CoAs (P63/mmc) by r²SCAN → bulk modulus B_0 145 GPa; vs experiment: CoAs (MnP-type orthorhombic, Pnma): bulk modulus 123 GPa (high-pressure diffraction)
CaMg4Sn2 intermetallic (P4_2/mnm, No. 136), (2 2 1) facet by r²SCAN → r²SCAN adsorption energy E_ads of molecularly adsorbed NH3 -0.93 eV
L12 GaPt3 (Pm-3m, No. 221) by r²SCAN → bulk modulus B_0 241 GPa
HgCd3S4 (I-42m) by r2SCAN+rVV10 → bulk modulus B_0 63 GPa
Ag2SiTeS2 (Imm2) by r2SCAN+rVV10 → bulk modulus B_0 58 GPa
ZrPd6Bi intermetallic (P4/mmm, No. 123) by r2SCAN+rVV10 → formation energy per atom -0.5 eV/atom
TiMnGa2 (I4/mmm) by r²SCAN → formation energy per atom -0.3 eV/atom
Ca2PdZn (P21/m) by r²SCAN → net spin moment 0.0 μB/atom
LiEuCu2As2 (lithium europium copper arsenide) (P-3m1, No. 164) by r²SCAN → mass per unit volume 7.02 g/cm^3, formation energy with respect to competing phases -30 meV/atom, atomization energy per atom 3.63 eV/atom, density of states at the Fermi level 0.57 per eV per atom
Mg7MnMo16O32 (magnesium manganese molybdenum oxide) (I-42m, No. 121) by r2SCAN+U → formation energy per atom -2.2 eV/atom
Zr3Si (zirconium silicide) (P4_2/n, No. 86) by r²SCAN → r2SCAN full-QHA average linear CTE at 300 K 7.4 ppm/°C, percentage of the positive CTE contribution offset by negative-Grüneisen modes at 300 K (r2SCAN) 0.00 %
MoN2 (P-6m2), interstitial He by r²SCAN → change in the cell's net magnetic moment due to a single helium interstitial 0.00 μ_B